W2MnB2 (P4/mbm): theory against experiment

### Lattice constant c
| source | value | notes |
|---|---|---|
| GGA-PBEsol | 3.156 Å | calculated |
| experiment | 3.16 Å | diffraction |

### Volume
| source | value | notes |
|---|---|---|
| MACE-MPA-0 (machine-learned potential) | 10.46 Å³/atom | calculated |
| r2SCAN+rVV10 | 10.55 Å³/atom | calculated |
| GGA-PBEsol | 10.4 Å³/atom | calculated |
| r²SCAN | 10.61 Å³/atom | calculated |
| GGA-PBE | 10.67 Å³/atom | calculated |
| experiment | 10.58 Å³/atom | diffraction |

### Lattice constant a
| source | value | notes |
|---|---|---|
| GGA-PBEsol | 5.743 Å | calculated |
| experiment | 5.786 Å | diffraction |